hybrid DFT (HSE06) gives SnZn₂SiN₄ (I4̄) (-2% (001) biaxial strain) a computed lowest direct band-gap energy E_dir of 2.899 eV.

DFT (PBEsol) predicts that InBiNa₂S₄ (P2/m) has a computed lowest direct band-gap energy E_dir of 1.860 eV.

M11 predicts that CdMg₃Te₄ (P4̄3m) (pressurized to 2 GPa) has a computed lowest direct band-gap energy E_dir of 7.179 eV. Experiment gives CdMg3Te4 (alloy, F-43m) a band gap of 2.8 eV (film).

HSE06+D3(BJ) gives Ge2STe3 (Cm) (+0.8% biaxial strain in the (001) plane) (remark: doubtful: a label or description may not fit the structure that was computed) a computed lowest direct band-gap energy E_dir of 0.718 eV, an energy relative to the unstrained structure of 0.766 meV/atom and an average in-plane normal stress (+ tensile, − compressive) of 0.465 GPa.

DFT-LDA predicts that MgPb₄S₅ (R3̄m) has a computed lowest direct band-gap energy E_dir of 0.468 eV.

DFT (PBEsol) gives RhKS₂ (P3̄m1) a computed lowest direct band-gap energy E_dir of 1.216 eV.

DFT (r2SCAN) gives ZnBaO₂ (Cmcm) (under biaxial strain of +3% in the (010) plane, other dimensions fixed) a computed lowest direct band-gap energy E_dir of 2.560 eV.

r2SCAN+rVV10 gives CaTe (F4̄3m) (pressurized to 1.5 GPa) a computed lowest direct band-gap energy E_dir of 3.418 eV.

B3LYP gives ZnCaAsCl (R3̄m) a computed lowest direct band-gap energy E_dir of 2.103 eV.

PBEsol+D3 gives CuAlCl4 (I-4) a computed lowest direct band-gap energy E_dir of 2.465 eV. In experiments on CuAlCl4 (P-42c), the optical gap is 4.39 eV (powder, diffuse reflectance).

AM05 predicts that Bi₅SbWO₁₂ (P1) has a computed lowest direct band-gap energy E_dir of 2.386 eV.

hybrid DFT (HSE06) gives Ba3Zr2PbO9 (P-3m1) (-2.25% biaxial strain in the (0001) plane, other dimensions held) a computed lowest direct band-gap energy E_dir of 5.237 eV.

hybrid DFT (HSE06) predicts that fluorite-type SrCl₂ (Fm3̄m) has a computed lowest direct band-gap energy E_dir of 6.816 eV. When SrCl2 (Fm-3m) is measured, the band gap is 7.5 eV.

hybrid DFT (HSE06) gives RbClF (I4/mmm) (using the CsClF cell parameters) a computed lowest direct band-gap energy E_dir of 4.585 eV.

hybrid DFT (HSE06) predicts that Pb₆S₅Se (P3̄m1) has a computed lowest direct band-gap energy E_dir of 0.838 eV.

DD-PBE0 predicts that Zn₂CdMgS₄ (I4̄2m) (+1.5% [110] uniaxial strain) has a computed lowest direct band-gap energy E_dir of 3.479 eV.

DFT (r2SCAN) gives BiLaO₂S (I4mm) a computed lowest direct band-gap energy E_dir of 2.305 eV.

hybrid DFT (HSE06) gives Cs₆OSe₂ (P3̄m1) (using the Cs₆OPo₂ cell parameters) a computed lowest direct band-gap energy E_dir of 2.317 eV.

TPSS gives LiScS2 (I41/amd) a computed lowest direct band-gap energy E_dir of 1.368 eV.

DD-PBE0 gives InZnScO₄ (Imma) a computed lowest direct band-gap energy E_dir of 4.801 eV.

DD-r2SCANH predicts that OsO4 (I-42m) has a computed lowest direct band-gap energy E_dir of 6.809 eV.

r2SCANh predicts that SnS₂ (Pnnm) has a computed lowest direct band-gap energy E_dir of 1.062 eV. In the lab, SnS2 (CdI2 type, P-3m1) shows a smallest direct gap of 2.88 eV (single crystal, forbidden direct transitions, optical absorption).

DFT (PBEsol) gives In₂ScYN₄ (Cmmm) (remark: doubtful: the gap is so narrow that the bands may be crossed or inverted) a computed lowest direct band-gap energy E_dir of 0.165 eV.

r2SCAN0 predicts that hexagonal ZnTe (P6₃mc) has a computed lowest direct band-gap energy E_dir of 3.230 eV. Experimentally, ZnTe (P63mc) has a band gap of 2.3 eV (nanostructure, micro-photoluminescence of single nanowires at room temperature).